First-principles data

According to HISS, a free-standing 2D crystal of gadolinium(III) iodide has an ionization energy of 6.7 eV.
At the PBEsol level, calcium acetylide [I4/mmm, #139] (at 8 GPa) shows an ε$_s$ of 9.
At the PBEsol level, TaMnNi$_2$ [I4/mmm, #139] shows a ρ$_{calc}$ of 12.02 g/cm3, an average nearest-neighbor distance ⟨d$_{NN}$⟩ of 2.552 Å, a lattice parameter a of 3.609 Å, a c-axis length of 7.496 Å and a ⟨d$_{NN}$⟩ (Ni site, 12-fold coordination) of 2.585 Å.
According to MN15-L, Sc$_3$FeN [Pm-3m, #221] has a total magnetic moment per atom of 0.2 μ_B/atom.
According to MS-B86bl, Co2Pt2NiAl [C2/m] (remark: doubtful: the cells may be in different spin or electronic states, so their differences needn't come from the stated change) has an electronic density of states near the Fermi level (within about 0.2 eV) of 0.648 states/eV per atom, a spin polarisation near the Fermi level of -35.41 % and a maximum spin magnetic moment on a single atom of 1.711 μB.
At the PBEsol level, PtZn$_8$ [I4/mmm, #139] (+1% isotropic strain within the (001) plane) shows an electronic density of states near the Fermi level (within about 0.2 eV) of 0.257 states/eV per atom and a half-trace of the in-plane stress tensor (compression negative) of 0.884 GPa.
According to HSE06, SnGeO$_4$ [Cm, #8] has a computed direct gap E$_g$,dir of 3.237 eV.
According to PET-OMat-S (machine-learned potential), Ni$_5$ZnAl$_2$ [Cmmm, #65] has an enthalpy of formation of -0.5 eV per atom.
At the GLLB-SC level, rubidium dibromoiodide [R-3m, #166] (-1.2% strain applied along the [0001] axis) shows an electron effective mass of 1.10 m_e.
At the r2SCAN level, Cu$_3$In$_2$Bi [Amm2, #38] shows a lattice parameter a of 4.238 Å, a b lattice parameter of 4.238 Å, a c-axis length of 13.13 Å, a ρ$_{calc}$ of 8.859 g/cm3 and an average nearest-neighbor distance ⟨d$_{NN}$⟩ of 2.643 Å.
According to r2SCAN, YSc$_2$Ga$_3$N$_6$ [Cm, #8] has a m$_h$* (harmonic average over directions) of 0.758 m_e.
According to PET-OMat-S (machine-learned potential), LuFeGa$_5$ [P4/mmm, #123] has a lowest optical-branch frequency at the BZ center (negative for an imaginary mode) of 83.68 1/cm.
According to r2SCAN, NpTe$_2$ [P4/nmm, #129] has a computed bandgap energy of 0.0 eV.
At the r2SCAN level, Nb$_2$CSe$_2$ [R-3m, #166] (remark: doubtful: the average over energy may be far from the value at the Fermi level itself, and can even change the other way) shows an electronic density of states near the Fermi level (within about 0.2 eV) of 0.217 states/eV per atom.
At the r2SCAN level, LaPb [I4$_1$/amd, #141] shows a mean atomic volume of 32 Å^3/atom.
At the PBEsol level, ZnCd$_4$S$_4$Se [P1, #1] (-0.5% strain applied along the [010] axis) shows a ΔE vs. the undeformed cell of 0.147 meV per atom and a uniaxial stress (+ tensile, − compressive) of -0.275 GPa.
According to LDA, Mn$_3$Al$_2$Si [Cmmm, #65] (remark: doubtful: it includes the strain energy of another functional's geometry) has an enthalpy of formation of -0.2 eV per atom.
At the HSE06 level, BaLuAgS3 [Cmcm] shows a computed direct gap E$_g$,dir of 2.801 eV.
At the EAM (force field) level, TaWCo$_6$ [Pmm2, #25] (+2% isotropic strain within the (001) plane) shows a ΔE vs. the undeformed cell of 7.658 meV per atom and a half-trace of the in-plane stress tensor (compression negative) of 4.895 GPa.
According to HSE06, LaPtSn [F-43m] has an electronic density of states near the Fermi level (within about 0.2 eV) of 1.733 states/eV per atom and a Fermi-surface average of v$_F$ of 1.878 10⁵ m/s.
According to MS1, niobium(V) oxybromide [Aem2, #39] has a computed direct gap E$_g$,dir of 2.255 eV.
At the r2SCAN level, rutile tantalum dioxide [P4$_2$/mnm, #136] shows a mean atomic volume of 12 Å^3/atom. In the lab, TaO2 (I41/a) shows a volume of 11.31 Å³/atom (diffraction).
At the PET-OMat-S (machine-learned potential) level, Sb2SeTe2 [R3m] (remark: doubtful: it includes the strain energy of another functional's geometry) shows an enthalpy of formation of -0.2 eV per atom.
According to PBEsol, Ca$_2$NiPdO$_6$ [R3, #146] has a computed bandgap energy of 1.0 eV.